{"compound": "Ge3As4", "space_group": "Fd-3m", "method": "PET-OMat-S (machine-learned potential)", "remark": "without LO-TO splitting", "top zone-centre optical mode [cm^-1]": 218}
{"compound": "D1a WNi4", "method": "PBEsol", "atomic volume [A^3/atom]": 11.3, "experiment": "volume 11.67 Å³/atom (diffraction)"}
{"compound": "K4Se3S", "space_group": "P3m1", "method": "MACE-MPA-0 (machine-learned potential)", "bulk modulus B [GPa]": 14}
{"compound": "Zr4CO", "space_group": "P2/m", "method": "WC", "E_f [eV/atom]": -1.30}
{"compound": "K2ZnSnTe4", "space_group": "I-42m", "method": "r2SCAN", "theoretical bandgap energy [eV]": 0.94}
{"compound": "CaPb3Te2Br4", "space_group": "Pm", "method": "LDA", "remark": "doubtful: it includes the strain energy of another functional's geometry", "E_f [eV/atom]": -1.12}
{"compound": "LaHfN2", "space_group": "R-3m", "method": "PBEsol", "bulk modulus B [GPa]": 198}
{"compound": "NaLuSe2", "space_group": "R-3m", "method": "MACE-MPA-0 (machine-learned potential)", "lowest optical phonon frequency at Γ (imaginary shown as negative) [cm^-1]": 109.8}
{"compound": "SrGeV2O8", "space_group": "P-3", "method": "PET-OMat-S (machine-learned potential)", "lowest optical phonon frequency at Γ (imaginary shown as negative) [cm^-1]": -32.26}
{"compound": "In6AsP2Sb3", "space_group": "C2/m", "method": "PBEsol", "density of electronic states g(E) within roughly 0.4 eV on either side of the Fermi level [states/eV per atom]": 0.463}
{"compound": "MgScCu2", "space_group": "Fm-3m", "method": "rSCAN", "density of electronic states g(E) within roughly 0.2 eV on either side of the Fermi level [states/eV per atom]": 0.622, "mean Fermi velocity ⟨vF⟩ [10⁵ m/s]": 5.387}
{"compound": "VTa3Nb2C6", "space_group": "P3m1", "method": "r2SCAN", "E_f [eV/atom]": -0.68}
{"compound": "Ta4SbC2As", "space_group": "P-6m2", "method": "LDA", "atomic volume [A^3/atom]": 14.5}
{"compound": "In3Al2As5", "space_group": "I-4m2", "method": "r2SCAN", "remark": "without LO-TO splitting", "top zone-centre optical mode [cm^-1]": 363}
{"compound": "La4AlGa3", "space_group": "Cm", "method": "PBEsol", "E_f [eV/atom]": -0.52}
{"compound": "CsK2Ac3Te6", "space_group": "C2/m", "method": "PET-MAD-S 1.6 (machine-learned potential)", "E_f [eV/atom]": -1.74}
{"compound": "Mg3Al", "space_group": "Pm-3m", "method": "LDA", "remark": "doubtful", "mean Fermi velocity ⟨vF⟩ [10⁵ m/s]": 10.20}
{"compound": "MgPtCuTl", "space_group": "F-43m", "method": "r2SCAN", "volumetric mass density [g/cm³]": 11.99, "nearest-neighbor distance averaged over all atoms [angstrom]": 2.799, "unit cell dimension a [angstrom]": 6.464, "⟨dNN⟩ (Tl site, 8-fold coordination) [angstrom]": 2.799}
{"compound": "BaCuAgSnGe", "space_group": "Imm2", "method": "r2SCAN", "remark": "doubtful: the cell is unstable against strain in DFT", "bulk modulus B [GPa]": 62}
{"compound": "Cu2HgPbTe4", "space_group": "I-42m", "method": "optB86b-vdW", "density of electronic states g(E) within roughly 0.4 eV on either side of the Fermi level [states/eV per atom]": 0.379}
{"compound": "CaZnAsN", "space_group": "P4/nmm", "method": "r2SCAN", "density of electronic states g(E) within roughly 0.2 eV on either side of the Fermi level [states/eV per atom]": 0.148}
{"compound": "NiPtSb2", "space_group": "P-3m1", "method": "HSE06", "bulk modulus B [GPa]": 132}
{"compound": "M-type LuTaO4", "method": "r2SCAN", "remark": "without LO-TO splitting", "top zone-centre optical mode [cm^-1]": 824}
{"compound": "LiYI4", "space_group": "C2/m", "method": "rVV10", "harmonic mean of the directional hole effective masses [m_0]": 0.765, "arithmetic mean of the Voigt and Reuss shear moduli [GPa]": 8.81, "aggregate Young's modulus Y (VRH) [GPa]": 22.49, "Poisson's ratio νH in the Hill approximation": 0.276}
{"compound": "CsScSTe", "space_group": "R3m", "method": "HSE06", "theoretical bandgap energy [eV]": 1.46}
{"compound": "Pd2AuIn4", "space_group": "C2/m", "system": "+4.5% [010]/[001] shear strain", "method": "PBEsol", "remark": "doubtful: the k-mesh, or the interpolation on it, may be too coarse", "lowest optical phonon frequency at Γ (imaginary shown as negative) [cm^-1]": 61.85}
{"compound": "BaBi2O6", "space_group": "P-31m", "method": "PBEsol", "theoretical direct gap Eg,dir [eV]": 1.560, "experiment": "band gap 1.93 eV (PbSb2O6 type)"}
{"compound": "HfCoNiGa", "space_group": "Imm2", "method": "HSE06", "remark": "doubtful: a missing or small moment may come from starting with too little spin, or none", "density of electronic states g(E) within roughly 0.4 eV on either side of the Fermi level [states/eV per atom]": 0.613}
{"compound": "ZnTe", "system": "+2.4% [110] uniaxial strain", "method": "r2SCAN", "E(ε) − E(0) [meV per atom]": 3.186, "applied uniaxial stress (σ > 0 for tension) [GPa]": 1.527}
{"compound": "CoCuW2P4", "space_group": "P-3m1", "method": "PBEsol", "E_f [eV/atom]": -0.44}
{"compound": "Cs2CuPbF6", "space_group": "Fm-3m", "method": "r2SCAN", "atomic volume [A^3/atom]": 17.9}
{"compound": "LiCaCoH6", "space_group": "F-43m", "method": "PET-OMat-S+D3(BJ) (machine-learned potential)", "atomic volume [A^3/atom]": 8.2}